When defect chalcopyrite Ga2ZnS4 (space group I-4) is calculated with CHGNet 0.3.0 (machine-learned potential), the volume per atom is 22.0 Å³/atom. We ran PBE+U on CrCaF5 (space group C2/c) and found that its a-axis length is 9.082 Å, its cell length b is 6.566 Å, its lattice constant c is 7.675 Å and its conventional-cell β is 115.0 deg. As measured, it has a = 9.005, b = 6.472, c = 7.533 Å (crystal structure refinement, on the paper's own axes). We ran GW (G₀W₀@PBE) on TiSrO3 (space group Amm2) and found that its calculated electronic band gap is 3.42 eV. As measured, TiSrO3 (Pm-3m) has a band gap of 3.2 eV (powder, photoelectrochemical photocurrent spectrum). When TaNbC2 (space group P4/mmm) is calculated with AM05, the B0 is 338 GPa.